Simulation summary

DD-RSH-CAM with spin-orbit coupling gives wurtzite-stannite CdCu2GeS4 (Pmn21, #31) a calculated band gap of 2.2 eV. When it is measured, the band gap is 2.05 eV (orthorhombic wurtzite-like, quoted from earlier experiment).